Computed values

Crystal  Space group  Case  Theory  Remark  Volume per atom [A^3/atom]  lab value
cubic strontium titanium oxide  -  at a pressure of 3 GPa  DFT (PBE)  -  12.0  SrTiO3 (Pm-3m) at ambient pressure: volume 11.85 Å³/atom (diffraction)
MnFeCo3Ni3  P4mm  +1.5% uniaxial strain along [001]  DFT (PBEsol)  -  10.6  -
ZrSiO4  F-43m  -  DFT (r2SCAN)  -  23.3  ZrSiO4 (I41/amd): volume 10.99 Å³/atom (diffraction)
rhombohedral CrTiC  R3m, no. 160  -  DFT (PBE)  -  11.4  -
orthorhombic AlGa2As2Sb  Imm2, no. 44  -  DFT (r2SCAN)  -  24.8  -
rhombohedral FeMnC2O6  R-3, no. 148  (0001) plane strained biaxially by -1.5%  PET-OMat-S (machine-learned potential)  -  10.3  -
CuTlSe2  I-42d  -  DFT (PBEsol)  -  25.1  volume 24.81 Å³/atom (diffraction)
hexagonal NiFe3YC  P6/mmm, no. 191  -  DFT (PBE)  -  12.4  -
hexagonal InS (indium(II) sulfide)  P63/mmc, no. 194  starting from the P63/mmc structure  PBE+D3(BJ)  -  26.4  InS (Pnnm): volume 23.29 Å³/atom (diffraction)
hexagonal MoTiS4  P-6m2, no. 187  -0.5% axial strain in the [1-100] direction  GFN1-xTB (tight binding)  doubtful: it relaxed to a cell whose proportions differ from the given one's by over 8%  17.6  -
MoP  P-6m2  -2% biaxial strain in the (10-10) plane  vdW-DF-cx  -  13.9  unstrained MoP (P-6m2): volume 14.35 Å³/atom (diffraction)
Si5GeSb8  Pm  +1% uniaxial strain along [100]  DFT (PBEsol)  -  31.7  -